InCdGaF6 in P312, +2.4% biaxial strain in the (0001) plane | evGW0@r²SCAN | theoretical smallest direct gap 5.883 eV
GdSiO in C2/m, #12, +1% uniaxial deformation along [112̄0] | MACE-MPA-0 (machine-learned potential) | Γ-point frequency of the computational cell's topmost phonon branch 470.0 cm^-1 | strain energy 0.856 meV per atom | uniaxial normal stress (compression negative) 1.541 GPa
AgNCO in Cmcm, #63 | HSE06+D3 (remark: doubtful: it relaxed to a cell whose proportions differ from the given one's by over 8%) | volume per atom 15.9 Å³ per atom
Fe₄Ga₄SiGe in C2/m, #12 | GGA-PBEsol (remark: not the ground state) | formation energy referenced to the P3̄m1 phases of Fe₂Ga₂Ge and Fe₂Ga₂Si 7.061 meV per atom | ν_VRH 0.271 | isotropic aggregate V_P 5.271 km/s | transverse wave speed c_T in a polycrystalline solid 2.956 km/s | Θ_D (elastic) 412.6 K
Mg2Hf5Zr3Zn2 in Imm2 | vdW-DF2 | volume per atom 22.4 Å³ per atom
TlPS2TeSe in P1 | r²SCAN | theoretical smallest direct gap 1.026 eV
Rb2InBiI6 in R-3, -3.6% biaxial strain in the (11-20) plane | HISS+SOC (remark: doubtful: the gap is so narrow that the bands may be crossed or inverted) | theoretical smallest direct gap 0.080 eV
Ag2CdSiS2Te2 in Fmm2 | LDA | volume per atom 25.3 Å³ per atom
In₂Ga₃P₄Sb in Cm, #8 | PET-OMAD-S (machine-learned potential) | E_f -0.25 eV atom⁻¹
BaCa₂Zn₂ in Cmmm, #65 | GGA-PBEsol | electronic density of states near the Fermi level (within about 0.2 eV) 0.976 states/eV per atom | arithmetic mean of the Voigt and Reuss shear moduli 12.90 GPa | E_VRH 32.61 GPa | ν_VRH 0.264 | isotropic aggregate V_P 3.325 km/s | transverse wave speed c_T in a polycrystalline solid 1.883 km/s
Mg2ScSn in P4/mmm | GGA-PBEsol | theoretical energy band gap 0.00 eV
HfMoSe₂Te₂ in P6̄m2, #187 | HSE | theoretical energy band gap 0.00 eV
NiSnF₆ in R3̄, #148 | r²SCAN | theoretical density 4.701 g/cm3 | avg. NN distance r_NN 1.978 angstrom | length of lattice vector a 5.076 angstrom | cell parameter along the c axis 13.84 angstrom | mean distance d_avg of the 6 nearest atoms from the Sn site 1.976 angstrom [observed: a = 5.15 Å (powder, uncertain last digit)]
Mg₃Ti₃In₂ in Amm2, #38 | LDA (remark: doubtful: it includes the strain energy of another functional's geometry) | E_f -0.05 eV atom⁻¹
NaPbTeF in P4/nmm, at 6 GPa | LDA | volume per atom 20.5 Å³ per atom
BaSrLuBiO₆ in F4̄3m, #216 | LDA | theoretical energy band gap 1.95 eV